[vdW-DF] monoclinic AlAsGaIn₂PSb₂ (space group Cm, no. 8): cell volume per atom = 31 Å³ per atom
[PET-OMat-S (machine-learned potential)] rhombohedral AlLaO₃ (space group R3̄c, no. 167), under uniaxial strain of +2.4% in the [11̄00] direction: cell volume per atom = 11 Å³ per atom [experiment: unstrained AlLaO3 (R-3c): volume = 11.05 Å³/atom (diffraction)]
[DFT (r2SCAN)] SrF2 (space group P42/mnm): cell volume per atom = 19 Å³ per atom [experiment: SrF2 (Fm-3m): volume = 15.54 Å³/atom (diffraction)]
[HSEsol+SOC] orthorhombic ordered LaGe₀.₅Si₀.₅ (space group Pmc2₁, no. 26): cell volume per atom = 26 Å³ per atom